Relaxed structures from a DFT study of Bi on Ge's site in GeSe2 (I-42d)

They can include metastable forms and reference structures, such as a clean host or a free molecule. Learned potentials proposed many of the starting structures, and made any amorphous part.

A periodic cell (BiGe15Se32, atomic moments summing to 0.7 μB), relaxed in r2SCAN+rVV10:
48
Lattice="-11.5864 0 0 0 -11.5864 0 -5.7932 -5.7932 9.6418" pbc="T T T"
Ge -5.809 -11.599 0.043
Ge -5.813 -5.799 0.006
Se -7.25 -7.266 1.191
Se -1.396 -7.254 1.177
Se -10.205 -4.355 1.184
Se -4.383 -4.337 1.202
Se -4.38 -10.152 1.256
Se -9.902 -9.912 1.313
Se -1.667 -1.643 1.314
Se -7.236 -1.454 1.27
Ge -5.8 -8.668 2.436
Ge -11.478 -8.6 2.426
Ge -11.707 -2.999 2.43
Ge -5.819 -2.931 2.457
Se -10.242 -13.079 3.54
Se -12.957 -10.125 3.494
Se -4.301 -7.236 3.582
Se -7.295 -4.356 3.635
Se -4.393 -13.102 3.718
Se -7.201 -10.082 3.72
Se -10.096 -7.137 3.68
Se -13.092 -4.45 3.685
Ge -14.417 -8.717 4.716
Ge -8.767 -2.881 4.774
Ge -8.695 -8.633 4.864
Ge -14.511 -2.973 4.877
Se -7.324 -12.986 5.932
Se -4.268 -10.189 5.899
Se -12.92 -7.304 5.881
Se -13.029 -13.099 6.026
Se -10.166 -10.092 6.023
Se -10.25 -4.299 5.964
Se -7.296 -7.163 6.087
Se -4.314 -4.465 6.093
Ge -14.462 -11.613 7.183
Ge -8.739 -11.568 7.199
Ge -14.371 -5.94 7.163
Ge -8.804 -5.702 7.201
Se -7.473 -15.725 8.319
Se -15.7 -7.519 8.253
Se -13.052 -16.011 8.428
Se -15.962 -13.025 8.352
Se -10.148 -13.018 8.438
Se -13.062 -10.168 8.437
Se -7.257 -10.142 8.373
Se -10.149 -7.206 8.453
Ge -5.809 -11.587 9.572
Bi -17.34 -5.812 9.611
